First-principles data

| crystal | space group | case | theory | remark | result | observed |
|---|---|---|---|---|---|---|
| hexagonal GaTe | P63/mmc | Be substituting for Ga, 1 in 16 | HSE06+D3(BJ) | - | computed HOMO-LUMO energy gap ΔE$_{HL}$ 0.000 eV | - |
| CaLa$_{2}$Mg | P4mm, tetragonal | (110) facet, 5.2 Å film | r2SCAN | - | density of states within about 0.2 eV of the Fermi energy 1.337 states/eV per atom | - |
| fergusonite NbO$_{4}$Y | - | aluminum on the niobium site (Al$_\text{Nb}$), 1 in 4 | HSE06 | - | computed maximum gap around the Fermi energy 3.276 eV; computed HOMO-LUMO energy gap ΔE$_{HL}$ 1.664 eV; total spin magnetic moment of the cell 2 μB; maximum spin magnetic moment on a single atom 0.725 μB | undoped NbO4Y (C2/c): band gap 4.1 eV (powder, absorption edge and luminescence excitation) |
| ordered Si$_{0.625}$Ge$_{0.375}$O$_{2}$ | P1, triclinic | - | r2SCAN | - | average distance d$_{avg}$ from Ge to the 4 nearest atoms 1.735 Å | - |
| ordered In$_{1.5}$Ga$_{0.5}$NAs | Cmm2, orthorhombic | neutral arsenic-on-nitrogen antisite defect (As$_\text{N}$), 32-atom cell, from the pure elements | TM | doubtful: it includes the strain energy of another functional's geometry | ΔE$_{f}$ -0.9 eV | - |
| N$_{2}$WZr | P$\bar{6}$m2, hexagonal | oxygen on the nitrogen site (O$_\text{N}$) (next to 2 W and 3 Zr), 1 in 16 | r2SCAN | - | density of states within about 0.4 eV of the Fermi energy 0.368 states/eV per atom | - |
| La3Mn2Sb3O14 | R-3m | - | PBEsol | doubtful | computed maximum gap around the Fermi energy 0.598 eV | - |
| K$_{2}$O$_{2}$Pb | P$\bar{1}$, triclinic | nitrogen on the oxygen site (N$_\text{O}$) (site 1 of 4), 1 in 16 | GW (G₀W₀@r²SCAN) | - | computed maximum gap around the Fermi energy 2.559 eV; computed HOMO-LUMO energy gap ΔE$_{HL}$ 2.559 eV | - |
| alpha-O$_{2}$Te | - | (100) facet, 7.3 Å film | MACE-MPA-0 (machine-learned potential) | - | E$_{surf}$ 0.4 J/m² | - |
| InGaS3 | Cmc21 | - | HLE17 | - | harmonic mean of the directional hole effective masses 1.026 m₀ | - |
| K2SrZn2S4 | C2/m | (010) surface, 4.0 Å film | r²SCAN+D3(BJ)-ATM | - | IP 4.7 eV | - |
| ordered Hf$_{0.5}$Ti$_{1.5}$BiP | P3m1, trigonal | (11$\bar{2}$0) facet, 3.7 Å film | r2SCAN | - | mean nearest-neighbour distance 2.515 Å; slab thickness d between the centres of the outermost atoms 3.390 Å; smallest interatomic separation 2.386 Å | - |
| CdPb$_{3}$Sn$_{3}$Te$_{7}$ | P1, triclinic | neutral vacancy on the lead sublattice (V$_\text{Pb}$) (site 2 of 3), 28-atom cell, from the pure elements | PBEsol | - | ΔE$_{f}$ 1.3 eV | - |
| As$_{3}$Ga$_{7}$N$_{2}$P$_{2}$ | P1, triclinic | carbon on the nitrogen site (C$_\text{N}$) (site 2 of 2), 1 in 4 | HSE06 | doubtful: it includes the strain energy of another functional's geometry | substitution energy 2.0 eV | - |
| Pt3Ni7 | C2/m | - | r2SCAN | - | density of states within about 0.2 eV of the Fermi energy 1.133 states/eV per atom; spin polarization near E$_{F}$ -73.34 %; maximum spin magnetic moment on a single atom 0.926 μB | - |
| Fe$_{4}$Ni$_{3}$Pt | R3m, rhombohedral | (11$\bar{2}$0) facet, 3.8 Å film | PBEsol | - | mean nearest-neighbour distance 2.358 Å; slab thickness d between the centres of the outermost atoms 2.762 Å; smallest interatomic separation 2.224 Å | - |